DFT results

[DFT-HSE06] AlAs2In3P2 (P3m1, no. 156), -3% strain applied along the [1-100] axis: lattice constant a = 4.076 angstrom, c = 13.77 angstrom, crystallographic density D_x = 4.791 g/cm3, mean nearest-neighbor separation = 2.513 angstrom, shortest P–neighbor distance in the first coordination shell = 2.446 angstrom, longest P–neighbour distance in the first coordination sphere = 2.570 angstrom
[PET-OMat-S (machine-learned potential)] AlBa2O6Ta (Fm-3m, no. 225), external pressure of 15 GPa: κ_l,avg (300 K) = 13.93 W/m-K, average κ_L at room temperature (isotopically pure) = 14.01 W/m-K
[PET-MAD-S 1.6 (machine-learned potential)] A15 Nb3Rh, biaxially strained by +1.5% in the (001) plane: V/N = 17.3 Å³ per atom; vs experimental value: unstrained Nb3Rh (Pm-3n): volume 16.73 Å³/atom (diffraction)
[MACE-MPA-0 (machine-learned potential)] Hf2HgTi (P4/mmm, no. 123) (remark: without LO-TO splitting): maximum zone-center phonon frequency (no LO-TO splitting) = 204 cm-1